DFT results

vdW-DF-cx run on IrSrBa2O6 (Fm-3m) finished: DOS near EF (about ±0.2 eV) = 0.415 states/eV per atom, spin polarisation near the Fermi level = 43.95 %, maximum local spin moment = 1.304 μ_B
r²SCAN run on CrLi2NaF6 (R-3) finished: net magnetic moment μ = 0.3 μB per atom
PET-OMat-S (machine-learned potential) run on Sn3MgPbSe2Te3 (Amm2), biaxial ε∥ = +1%, (001) plane finished: mean atomic volume = 31 A^3/atom
LAK run on AuPtTaMg (I-4m2) (remark: doubtful: it includes the strain energy of another functional's geometry) finished: energy relative to the ordered P4mm structure = 8.841 meV/atom
r²SCAN run on HfVMo2N2 (Amm2) finished: mean atomic volume = 13 A^3/atom
HSE12s run on NiPd4Co3 (Pmm2), -1% axial strain in the [010] direction finished: DOS near EF (about ±0.2 eV) = 0.327 states/eV per atom, spin polarisation near the Fermi level = -37.90 %, maximum local spin moment = 2.652 μ_B
r²SCAN run on Ga2CuLiTe4 (I-42m) finished: orientationally averaged effective hole mass (harmonic average) = 0.260 m₀
r2SCAN+rVV10 run on Ag5Pt3 (P4/mmm) (remark: doubtful: it includes the strain energy of another functional's geometry) finished: E_form = 0.0 eV/atom
r²SCAN run on alpha-diboron trioxide (P3_121), -1.5% axial strain in the [0001] direction (remark: doubtful) finished: orientationally averaged effective hole mass (harmonic average) = 3.653 m₀
GGA-PBEsol run on Ru6BSi2 (P-62m) (remark: doubtful: the cell is unstable against strain in DFT) finished: C11 = 333.2 GPa, C12 = 373.9 GPa, C13 = 189.9 GPa, C33 = 512.1 GPa, C44 = 162.8 GPa
optB88-vdW run on Hf3Ga2 (P4/mbm) finished: DOS near EF (about ±0.2 eV) = 1.062 states/eV per atom
r²SCAN run on ordered Cd0.5Zn0.5S (P4/mmm) finished: DOS near EF (about ±0.2 eV) = 0.149 states/eV per atom
N12-SX run on PbGaPt2Ca (P4/nmm) finished: calculated band gap Eg = 0.0 eV
r²SCAN run on ordered In0.125Ga0.375Al0.5As (C2), under an applied pressure of 1.5 GPa finished: calculated band gap Eg = 1.3 eV
PET-OMat-S (machine-learned potential) run on WCrP8 (C2) (remark: without LO-TO splitting) finished: top zone-centre optical mode = 510 1/cm
r²SCAN run on famatinite-type In0.75Ga0.25As finished: calculated Eg^dir = 0.222 eV; vs observed: In0.75Ga0.25As (alloy, F-43m): band gap = 0.57 eV (12 K, band-to-band photoluminescence peak)